crystal; symmetry; case; theory; remark; result; expt.
Ga2SeS; P6_3mc, No. 186; P dopant on a S site, under -1.5% of biaxial strain in the (0001) plane, 1 in 8; SCAN; doubtful: it includes the strain energy of another functional's geometry; ΔE_sub 2.0 eV; -
WSiC2; R3m, No. 160; Al dopant on a Si site, 1 in 7; DFT (r2SCAN); -; density of states N(E) averaged over approximately E_F ± 0.4 eV 0.339 states/eV per atom; -
CoPd intermetallic; C2/m, No. 12; (100) facet, 8.7 Å film; MEAM (force field); -; surface energy σ 1.8 J/m2; -
Zr2TiS3Se3; R3; -; PET-OMAD-S+D3(BJ) (machine-learned potential); -; lowest ω_opt(Γ) (< 0 if imaginary) 76.15 1/cm; -
indium gallium telluride InGaTe2; P-6m2, No. 187; Pb dopant on an In site, 1 in 8; DFT (LDA); doubtful: the moment doesn't fit the electron count, so bands are partly filled on this k-mesh; "total magnetic moment per cell 0.551 Bohr magnetons; maximum local spin moment 0.149 Bohr magnetons"; -
TiO2-II; Pbcn; (010) surface, 5.5 Å film; DFT-PBEsol; -; ionization potential 7.4 eV; TiO2 (phase not stated): ionisation energy 7.3 eV
SnGe2N4; P2_1/m, No. 11; -; revPBE; doubtful: it includes the strain energy of another functional's geometry; enthalpy of formation 0.3 eV/atom; -
MgZnHF3; Cmcm, No. 63; (110) facet, 9.0 Å film; DFT-PBE; -; electron affinity (EA) 2.0 eV; -
SrNiO2; Cmcm; -; DFT-PBEsol; -; volume per atom 14 Å^3/atom; volume 14.34 Å³/atom (diffraction)
Ga8As7S; P-4m2, No. 115; far pair; DFT-PBE; doubtful: it includes the strain energy of another functional's geometry; pair interaction energy E_int (negative values indicate attraction) 0.115 eV; -
Fe2P-type MnFeP; -; -; DFT (LDA); -; magnetic moment per atom 1.4 μB per atom; -
hafnium titanium silicide HfTiSi4; Amm2, No. 38; neutral Ti vacancy defect, under -2.4% of biaxial strain in the (010) plane (on the ordered crystal's own axes), 30-atom cell, from the pure elements; PET-MAD-S 1.6 (machine-learned potential); -; energy of formation 3.0 eV; -
ZrTi2N3; I4/mmm; -; DFT (LDA); -; density of states N(E) averaged over approximately E_F ± 0.4 eV 0.408 states/eV per atom; -
In2Ga2AlAs3P2; Cm, No. 8; -; HSE06@PBE; -; calculated band-gap energy 1.4 eV; -
lead tin bromide PbSnBr4; C2/m, No. 12; -; HSE06@PBE; -; calculated band-gap energy 2.8 eV; -
platinum cobalt silicide Pt3CoSi4; Cm, No. 8; -; MS2; doubtful: it includes the strain energy of another functional's geometry; enthalpy of formation -0.5 eV/atom; -